Within r2SCAN, CaTiGeO₅ (space group C2/c) is found to have a cell volume per atom of 12 A^3/atom. Experiment gives unstrained C14H12N2O4 (P-1) a volume of 9.71 Å³/atom (173 K, diffraction). C₁₄H₁₂N₂O₄ (space group P1̄) (biaxially strained by +1.6% in the (001) plane) was studied in rVV10, where its cell volume per atom equals 9 A^3/atom. Within r2SCAN, Cd₂Sn₂ZnSe₅ (space group R3m) (at 3 gigapascals) is found to have a cell volume per atom of 23 A^3/atom. Cd₉Li (space group Pmmm) was studied in PBEsol, where its cell volume per atom equals 20 A^3/atom. Within PBEsol, Mg₅S₃Se₂ (space group Immm) is found to have a cell volume per atom of 19 A^3/atom. Within r2SCAN, Mg₂Zn₃SSe₄ (space group R3m) (biaxially strained by -3% in the (101̄0) plane) is found to have a cell volume per atom of 23 A^3/atom. Within PBEsol, V₂ZnO (space group Cmcm) is found to have a cell volume per atom of 11 A^3/atom. Zn2InSb2 (space group I4/mmm) (+2.4% biaxial strain in the (110) plane) was studied in HSE12s, where its cell volume per atom equals 26 A^3/atom. MoW2Ge (space group Ama2) was studied in PBEsol, where its cell volume per atom equals 15 A^3/atom. In experiments on LaCoGe (P4/nmm), the volume is 20.60 Å³/atom (diffraction). Within r2SCAN, LaCoGe (space group P4/nmm) (ferromagnetic order) (remark: doubtful: it relaxed to a cell whose proportions differ from the given one's by over 8%) is found to have a cell volume per atom of 21 A^3/atom. Pd₃P₂O₈ (space group P1̄) was studied in PBEsol, where its cell volume per atom equals 14 A^3/atom. La3ScPt4 (space group P4/mmm) was studied in HSE03, where its cell volume per atom equals 23 A^3/atom. In experiments on unstrained C12H10Cl2HgN2O4 (P-1), the volume is 11.63 Å³/atom (298 K, diffraction). Within r2SCAN+D3(BJ), C₁₂H₁₀Cl₂HgN₂O₄ (space group P1̄) (biaxially strained by -1.5% in the (001) plane) is found to have a cell volume per atom of 11 A^3/atom. Within PBEsol, Fe5Co2Ni5 (space group C2/m) is found to have a cell volume per atom of 11 A^3/atom. Sc₈Fe₃RuPd₄ (space group I4/mmm) was studied in PET-OMat-S (machine-learned potential), where its cell volume per atom equals 17 A^3/atom. Within r2SCAN, CSi₅ (space group P3m1) is found to have a cell volume per atom of 17 A^3/atom. CdZn₅ (space group P6̄2m) was studied in PBEsol, where its cell volume per atom equals 15 A^3/atom. Within PBEsol, Ru4SiGe (space group Pmn21) is found to have a cell volume per atom of 13 A^3/atom. Within r2SCAN+rVV10, LaCoSn₆ (space group P4/mmm) is found to have a cell volume per atom of 26 A^3/atom. Within MACE-MPA-0 (machine-learned potential), HfNb3O8 (space group R-3m) is found to have a cell volume per atom of 11 A^3/atom. Sc₄ZrNi₅ (space group P4/mmm) was studied in SG4, where its cell volume per atom equals 16 A^3/atom. BaIr (space group Pnma) was studied in MACE-MPA-0 (machine-learned potential), where its cell volume per atom equals 31 A^3/atom. KCaNb2O6 (space group Cmmm) was studied in PBEsol, where its cell volume per atom equals 12 A^3/atom. Within HSE12, Cu2In3Sb2 (space group C2/m) is found to have a cell volume per atom of 22 A^3/atom.